DFT results

When FePO4·H2O [C2/c] is calculated with r2SCAN+U, the maximum local magnetic moment is 3.99 Bohr magnetons, the J_s is 0.00 T and the energy of the lowest non-ferromagnetic order relative to the ferromagnetic state is -22 meV per magnetic atom.
We ran HSE06 hybrid DFT on SrBi2O6 [P-31m] and found that its volume is 15.9 Å³/atom. Measurements on it find a volume of 15.77 Å³/atom (diffraction).
When BiInTa2O8 [P-1] is calculated with HSE06 hybrid DFT, the theoretical minimum direct band gap is 4.47 eV and the theoretical electronic band gap E_g with SOC included is 4.30 eV.
When HgGeS [P2_1/m] is calculated with HSE06 hybrid DFT, the theoretical minimum direct band gap is 1.78 eV and the theoretical electronic band gap E_g with SOC included is 0.83 eV.
We ran r2SCAN meta-GGA on LiSc2Rh3 [P-3m1] and found that its total magnetic moment per atom is 0.00 μB per atom.
We ran r2SCAN meta-GGA on Al_i in ZnZr8N4 [I4/m] (remark: with one Zn atom pushed out of its site, for that concentration alone, with the framework broken) and found that its single-atom aluminum binding energy in the host is -0.34 eV.
When a (1-10)-oriented Bi4O7 surface [P-1] is calculated with r2SCAN meta-GGA, the surface energy is 0.58 J m⁻².
When BaSrCaMoO6 [F-43m] is calculated with r2SCAN meta-GGA, the ρ is 5.27 g/cm3, the formation energy with respect to competing phases is 37 meV atom⁻¹ and the cohesive energy is 5.75 eV per atom.
We ran r2SCAN meta-GGA on BaTeO3 [P2_1/m] and found that its depth of the electron polaron state below the conduction band minimum is 1.33 eV, its electron self-trapping energy is 0.51 eV and its self-trapping energy of a metal- or metalloid-centered electron polaron is 0.51 eV.
When a (20-1)-oriented Fe11O12 surface [P-1] is calculated with r2SCAN+U, the H2O adsorption energy at a metal or metalloid cation site is -0.69 eV, the NH3 adsorption energy at a metal or metalloid cation site is -0.81 eV and the adsorption energy difference (H2O minus NH3) at a metal or metalloid cation site is 0.13 eV.
When a (10-1)-oriented Ni2InGe surface [P2_1/m] (NSP calculation) is calculated with r2SCAN meta-GGA, the work function is 4.35 eV.
We ran r2SCAN+rVV10 on Sc4Te5S [C2/m] and found that its volume is 27.6 Å³/atom.
We ran r2SCAN meta-GGA on Zr4Os7Ge6 [Im-3m] and found that its total magnetic moment per atom is 0.00 μB per atom.
When YZnGe [P63/mmc] is calculated with r2SCAN meta-GGA, the ρ is 6.24 g/cm3, the formation energy with respect to competing phases is -69 meV atom⁻¹, the cohesive energy is 3.94 eV per atom and the density of states at the Fermi level is 0.17 per eV per atom.
When CrOBr [Pmmn] is calculated with r2SCAN+U+rVV10, the volume is 17.4 Å³/atom. In experiments on it, the volume is 17.40 Å³/atom (diffraction).
When Ni3(AsO4)2 [Cmce] is calculated with r2SCAN meta-GGA, the volume is 10.4 Å³/atom. As measured, it has a volume of 10.51 Å³/atom (diffraction).
When perovskite KMgF3 [Pm-3m] is calculated with r2SCAN+rVV10, the shear modulus G is 54 GPa and the E-modulus is 132 GPa. In experiments on KMgF3 (Pm-3m), the shear modulus is 48.75 GPa (perovskite, single crystal, 293 K, Hill average of single-crystal constants, ultrasonic pulse).
We ran HSE06 hybrid DFT on CaZr2O5 [Cmcm] and found that its theoretical minimum direct band gap is 5.98 eV and its theoretical electronic band gap E_g with SOC included is 5.98 eV.
We ran r2SCAN+rVV10 on GeSiTe3 [R-3] and found that its volume is 29.0 Å³/atom.
When PbGd2O2 [I4/mmm] is calculated with r2SCAN meta-GGA, the ρ is 8.63 g/cm3, the formation energy with respect to competing phases is -19 meV atom⁻¹, the cohesive energy is 6.02 eV per atom and the density of states at the Fermi level is 0.29 per eV per atom.
We ran r2SCAN meta-GGA on the (10-11) surface of BiGaO3 [R3m] (remark: may be polar) and found that its surface energy is 0.99 J m⁻².
When a (111)-oriented Ti6Ga2O surface [Fm-3m] is calculated with the study of a molecule's splitting in DFT (r2SCAN, on a path from the gas that only a learned potential relaxed) (remark: on (111)), the H2 dissociation barrier starting from the gas-phase molecule at the r2SCAN level is 0 eV.
We ran HSE06+D3 on chalcopyrite CuGaS2 and found that its theoretical minimum direct band gap is 2.34 eV, its ρ is 4.50 g/cm3 and its formation energy with respect to competing phases is -100 meV atom⁻¹. Experiment gives it a band gap of 2.38 eV (chalcopyrite, 298 K) and a density of 4.35 g/cm³ (chalcopyrite).
When SrCd2P2 [P-3m1] is calculated with a search for surface states (r2SCAN) (remark: may differ on a face or cut of like energy), the theoretical in-gap extent of unoccupied surface states below the bulk CBM is 0.00 eV, the theoretical intrusion of filled surface bands into the bulk gap is 0.00 eV and the theoretical energy range of the band gap covered by surface states is 0.00 eV.